BaLa2Nb2O9 (space group I4/mmm), +0.5% uniaxial strain along [100] / HSE06 / c lattice constant 25.03 angstrom / calculated density 6.241 g/cc / ⟨d_NN⟩ 2.116 angstrom / shortest bond length from O to its first coordination sphere 1.823 angstrom / longest O–neighbour distance in the first coordination sphere 2.348 angstrom / mean strain normal to the load axis -0.151 %
tetragonal zircon bismuth vanadium tetraoxide, -0.8% biaxial strain in the (100) plane / HSE06 / c lattice constant 6.368 angstrom / calculated density 6.335 g/cc / ⟨d_NN⟩ 1.813 angstrom / shortest bond length from V to its first coordination sphere 1.701 angstrom / longest V–neighbour distance in the first coordination sphere 1.702 angstrom / strain perpendicular to the (100) plane 0.571 %; vs lab value: unstrained BiVO4 (dreyerite, I41/amd): density = 6.25 g/cm³ (X-ray); unstrained BiVO4 (I41/amd): a = 7.303, c = 6.584 Å (diffraction)